{"formula": "CsK2Au3Sb2", "sg": "R-3m", "case": "Na dopant on a Cs site, 1 in 4", "xc": "r2SCAN meta-GGA", "substitution energy [eV]": 0.79}
{"formula": "In5Al3P7As", "sg": "R3m", "case": "Si substituting for P (site 6 of 7), 1 in 28", "xc": "r2SCAN meta-GGA", "substitution energy [eV]": 1.82}
{"formula": "InAl4GaSe5S", "sg": "Cm", "xc": "rev-vdW-DF2", "formation energy [eV/atom]": -0.71}
{"formula": "Mg5In", "sg": "C2/m", "case": "Al dopant on a Mg site (site 3 of 3), 1 in 45", "xc": "r2SCAN+D3(BJ)-ATM", "density of states within about 0.4 eV of the Fermi level [states/eV per atom]": 0.359}
{"formula": "TaMo2C2", "sg": "P4/mbm", "xc": "PET-MAD-S 1.6 (machine-learned potential)", "bulk modulus [GPa]": 283}
{"formula": "UTi2O6", "sg": "C2/m", "xc": "PBEsol+SOC", "largest spin moment on one atom [μB]": 1.339, "largest orbital moment on one atom, in size [μB]": 2.303}
{"formula": "portlandite (CaH2O2)", "xc": "optB88-vdW", "theoretical widest gap near the Fermi level [eV]": 4.388, "theoretical gap between filled and empty levels [eV]": 4.388}
{"formula": "Cu2MoBr6", "case": "sheet", "xc": "HSE06 hybrid DFT", "electron affinity [eV]": 6.06}
{"formula": "Ga3AlN2As2", "sg": "Cm", "case": "(010) surface, 3.5 Å film", "xc": "DFT (PBEsol)", "surface energy [J/m2]": 0.19}
{"formula": "TaTe2Br2", "sg": "C2/m", "case": "(010) surface, 12.5 Å film", "xc": "HSE06 hybrid DFT", "theoretical band gap [eV]": 0.00}
{"formula": "GaAl5Sb6", "sg": "R3", "case": "neutral Al vacancy (site 1 of 3), 48-atom cell, from the pure elements", "xc": "PET-OMAD-S (machine-learned potential)", "formation energy [eV]": 2.32}
{"formula": "TaNb5C3", "sg": "R3", "case": "neutral Nb vacancy (site 3 of 3), 36-atom cell, from the pure elements", "xc": "DFT (PBEsol)", "formation energy [eV]": 5.19}
{"formula": "Ag2AuIn2Sb2", "sg": "P-1", "xc": "SevenNet-l3i5 (machine-learned potential)", "volume [Å³/atom]": 25.2}
{"formula": "tetragonal Nb4N3", "case": "Sc dopant on a Nb site (4-fold site), 1 in 20", "xc": "PET-OMat-S (machine-learned potential)", "substitution energy [eV]": -1.45}
{"formula": "Zr2Ta2Rh", "sg": "I4/mmm", "xc": "DFT (PBEsol)", "volume [Å³/atom]": 18.2}
{"formula": "KLiTa2O6", "sg": "R3", "xc": "DFT (PBEsol)", "density [g/cm³]": 6.795, "mean distance to the nearest neighbour [Å]": 2.018, "lattice constant a [Å]": 5.542, "lattice constant c [Å]": 13.89, "mean distance from Li to its 6 nearest neighbours [Å]": 2.366, "mean distance from K to its 6 nearest neighbours [Å]": 2.696}
{"formula": "CaMgY2", "sg": "P4/mmm", "case": "(110) surface, 5.3 Å film", "xc": "HSE12s", "work function [eV]": 3.08}
{"formula": "B3Si", "sg": "Imma", "case": "Ni substituting for Si (site 1 of 2), 1 in 8", "xc": "DFT (PBEsol)", "remark": "doubtful: the moment doesn't fit the electron count, so bands are partly filled on this k-mesh", "theoretical widest gap near the Fermi level [eV]": 0.215, "theoretical gap between filled and empty levels [eV]": 0.000, "lab value": "undoped B3Si (Imma): band gap = 2.0 eV (diffuse reflectance)"}
{"formula": "Cu2GaAlTe4", "sg": "I-4", "case": "In dopant on a Ga site, 1 in 4", "xc": "r2SCAN meta-GGA", "lattice constant a [Å]": 6.066, "lattice constant c [Å]": 12.06, "mean distance from the doped site to its 4 nearest neighbours [Å]": 2.793, "change in volume per atom [%]": 1.345}
{"formula": "Ru4Ni", "sg": "Immm", "case": "(001) slab, 13.1 Å film", "xc": "DFT-LDA", "remark": "doubtful: it includes the strain energy of another functional's geometry", "surface energy [J/m2]": 3.24}
{"formula": "Cu3Au-type Pd3Sn", "case": "Ni dopant on a Pd site, 1 in 24", "xc": "DFT (PBEsol)", "remark": "doubtful: the moment doesn't fit the electron count, so bands are partly filled on this k-mesh", "net spin moment of the cell [μB]": 0.572, "largest spin moment on one atom [μB]": 0.177}
{"formula": "WO3", "sg": "P-421m", "case": "Au substituting for W, 25% Au", "xc": "HSE06 hybrid DFT", "remark": "doubtful: the moment doesn't fit the electron count, so bands are partly filled on this k-mesh", "theoretical gap between filled and empty levels [eV]": 0.000, "net spin moment of the cell [μB]": 0.500, "largest spin moment on one atom [μB]": 0.189}
{"formula": "IrCu6", "sg": "P-1", "xc": "r2SCAN+rVV10", "volume [Å³/atom]": 11.8}
{"formula": "Hf2Zr3MoN6", "sg": "P31m", "xc": "WC", "density of states within about 0.4 eV of the Fermi level [states/eV per atom]": 0.368}
{"formula": "Ag4Al3InSe8", "sg": "C2", "xc": "r2SCAN meta-GGA", "mean electron effective mass [m_e]": 0.15}
{"formula": "alpha-molybdic oxide", "sg": "Pnma", "case": "vanadium dopant on a Mo site, 12.5% V", "xc": "DFT-LDA", "remark": "doubtful: the moment doesn't fit the electron count, so bands are partly filled on this k-mesh", "net spin moment of the cell [μB]": 0.742, "largest spin moment on one atom [μB]": 0.216}
{"formula": "K2Pt", "sg": "Fm-3m", "xc": "DFT (PBEsol)", "formation energy [eV/atom]": 0.15}
{"formula": "LaCe2Fe3Ge9", "sg": "Fmm2", "xc": "r2SCAN meta-GGA", "remark": "doubtful: the average over energy may be far from the value at the Fermi level itself, and can even change the other way", "density of states within about 0.4 eV of the Fermi level [states/eV per atom]": 1.125}
{"formula": "BaNb4O6", "sg": "Cmmm", "case": "P substituting for O (4-fold site), 1 in 18", "xc": "DFT (PBEsol)", "substitution energy [eV]": 6.29}
{"formula": "InAuNiSn", "sg": "P3m1", "xc": "r2SCAN meta-GGA", "lattice constant a [Å]": 4.148, "lattice constant c [Å]": 15.75}
{"formula": "HfZrVS6", "sg": "R3", "case": "sheet, 1 layer", "xc": "DFT-LDA", "net magnetic moment [μB/atom]": 0.11}
{"formula": "La4PdNi", "sg": "P4/mcc", "case": "(101) slab, 9.5 Å film", "xc": "DFT (PBEsol)", "mean distance to the nearest neighbour [Å]": 2.811, "distance between the film's outermost nuclei [Å]": 7.843, "shortest distance between two atoms [Å]": 2.717}